Calculations on PdPtS2 (Pmmm) with PBEsol (remark: without LO-TO splitting) yield a top optical phonon of 444 cm⁻¹.
With DD-RSH-CAM, we obtain for S (C2221) (+0.75% biaxial strain in the (001) plane) a computed band gap of 3.52 eV. When unstrained S (Fddd) is measured, the band gap is 2.5 eV.
Calculations on RbSrCaO6I (#146) (pressurized to 10 GPa) with HSE06 yield a volume of 14.3 Å³ per atom.
Calculations on AlBP2 (#160) (pressurized to 2 GPa) with WC yield a computed band gap of 0.29 eV.
Calculations on strontium nitride fluoride (#166) with mTASK yield a mean electron mass of 0.62 electron masses.
Calculations on AlAsGeSe (#156) with PBEsol yield a mean electron mass of 0.45 electron masses.
With LDA, we obtain for Au3AlGa2O6 (#12) (remark: doubtful: the gap is so narrow that the bands may be inverted) a hole mass (harmonic mean over directions) of 0.368 m_e.
With HSE06, we obtain for LaAu4In (F-43m) a volume of 21.2 Å³ per atom.
With r2SCAN, we obtain for Mg2AsH (#166) a mean electron mass of 0.39 electron masses.
With optB88-vdW, we obtain for SrAuCuSi2 (#119) (ε_[001] = +0.8%, uniaxial) a density of states within about 0.2 eV of the Fermi level of 0.316 states/eV per atom, an energy relative to the unstrained cell of 0.356 meV/atom and a uniaxial stress, positive in tension of 0.867 GPa.
Calculations on monoclinic wolframite scandium orthoniobate (ε_[001] = -1%, uniaxial) with HISS yield a computed band gap of 6.10 eV. Measurements on unstrained ScNbO4 (monoclinic wolframite-type, P2/c) find a band gap of 4.8 eV (powder, UV-vis diffuse reflectance).
With PBEsol, we obtain for Sr3PbTe4 (#47) a mean electron mass of 0.16 electron masses.
With r2SCAN, we obtain for Au2HgSiS3Te (Cm) (+2.25% biaxial strain in the (001) plane) a volume of 25.8 Å³ per atom.
Calculations on Zr2Ga (I4/mcm) with HSE06 yield a computed band gap of 0.00 eV. When it is measured, the band gap is 0 eV (C16, a metal, no gap).
Calculations on In2Al2Te5S (#8) with HSE06+D3(BJ) yield an energy of formation of -0.42 eV per atom.
With PBEsol, we obtain for SrMoF6 (#12) (under biaxial strain of +0.75% in the (100) plane) a longest distance from F to its first shell of neighbours of 1.973 Å and a strain normal to the (100) plane of -0.962 %.